| compound | symmetry | system | lab value | method | remark | result |
|---|---|---|---|---|---|---|
| La₂AsS | P4/mmm | - | - | AM05 | - | density of electronic states g(E) within roughly 0.2 eV on either side of the Fermi level 0.415 states/eV per atom; Fermi velocity averaged over the Fermi surface 6.132 10⁵ m/s |
| Y4O | Pm-3m | - | - | MACE-MPA-0 (machine-learned potential) | - | Hill shear modulus 41.40 GPa; E_VRH 101.8 GPa; elastic stiffness constant C11 95.47 GPa; elastic stiffness constant C12 46.30 GPa; elastic stiffness constant C44 58.70 GPa; Γ-point frequency of the computational cell's topmost phonon branch 264.8 cm-1 |
| AgCNTe | Cm | - | - | r2SCAN | - | Γ-point frequency of the computational cell's topmost phonon branch 2201 cm-1 |
| Be₄PbSSe₄ | I4̄m2 | - | - | r2SCAN | doubtful | electron effective mass 1.97 m_e |
| Ba2P2O7 | C2/m | - | - | MACE-MPA-0+D3(BJ) (machine-learned potential) | - | lowest ω_opt(Γ) (< 0 if imaginary) -64.90 cm-1 |
| PtPd2Al | I4/mcm | - | - | EAM (force field) | doubtful | Hill shear modulus 54.36 GPa; E_VRH 149.6 GPa; elastic stiffness constant C11 245.6 GPa; elastic stiffness constant C12 176.0 GPa; elastic stiffness constant C13 179.1 GPa; elastic stiffness constant C33 254.7 GPa |
| germanium(IV) oxide (GeO₂) | Pa3̄ | - | GeO2 (amorphous): formation enthalpy = -128.3 kcal/mol (298 K, glass) | PBEsol | - | heat of formation -1.5 eV atom⁻¹ |
| SnCaSSe | Pmm2 | - | - | PET-OMat-S (machine-learned potential) | - | Hill shear modulus 24.55 GPa; E_VRH 61.72 GPa; VRH Poisson's ratio 0.257; polycrystalline longitudinal sound velocity 4.184 km/s; transverse acoustic velocity vT in polycrystalline form 2.393 km/s; Debye temperature from elastic constants 266.8 K |
| 10H-carborundum | P3m1 | -1% uniaxial strain along [0001] | unstrained SiC (P3m1): volume = 10.34 Å³/atom (diffraction) | Tersoff (force field) | - | volume 10 A^3/atom |
| thallium bismuth ditelluride (TlBiTe₂) | R3m | - | - | PBEsol | - | volume 34 A^3/atom |
| ScK₂RbBr₆ | R3 | - | - | PBEsol | doubtful | electron effective mass 3.97 m_e |
| tetragonal barium tungsten oxide | - | - | - | DD-PBE0 | - | computed bandgap energy 7.6 eV |
| GaCd₃La₄ | R3̄m | on the lattice of La4Zn3Ga | - | HSEsol+SOC | - | computed bandgap energy 0.0 eV |
| SnGe | Pmna | - | - | HSE06 | - | density of electronic states g(E) within roughly 0.4 eV on either side of the Fermi level 0.055 states/eV per atom |
| Pt3Hg2 | P-3m1 | - | - | HSE06 | - | computed bandgap energy 0.0 eV |
| TiYBr₆ | R3 | - | - | BEEF-vdW | - | heat of formation -1.7 eV atom⁻¹ |
| CaRuCuSi2 | I-4m2 | - | - | PBEsol+DMFT | - | maximum dynamically screened moment of a d shell in the paramagnetic state 0.118 Bohr magnetons; largest equal-time local magnetic moment of any d shell 1.403 Bohr magnetons; quasiparticle mass enhancement factor m*/mb 1.082 |
| diyttrium trisulfide (Y₂S₃) | Fddd | - | Y2S3 (monoclinic, P21/m): band gap = 2.58 eV | HSE06 | - | computed bandgap energy 2.7 eV |
| PdNi₅B₆ | Cm | - | - | PET-OMat-S (machine-learned potential) | - | heat of formation -0.1 eV atom⁻¹ |
| ZnLi₂Br₂Cl₂ | Cmm2 | - | - | PBEsol | - | static dielectric constant 5 |
| Ir₂Nb₃Zr₃ | R32 | on the lattice of Ti3Nb3Ir2 | - | WC | - | density of electronic states g(E) within roughly 0.2 eV on either side of the Fermi level 0.743 states/eV per atom |
| ZrMo3CN | Imm2 | - | - | r2SCAN | - | density 8.671 g/cm^3; nearest-neighbor distance averaged over all atoms 2.127 angstrom; unit cell dimension a 4.319 angstrom; b 4.385 angstrom; c-axis lattice parameter 8.193 angstrom; ⟨dNN⟩ (Zr site, 3-fold coordination) 2.213 angstrom |
| RhTaZr₂ | P4/mmm | - | - | PBEsol | - | K0 160 GPa |
| Pb₃GeSn₂ | P3m1 | - | - | LDA | - | volume 34 A^3/atom |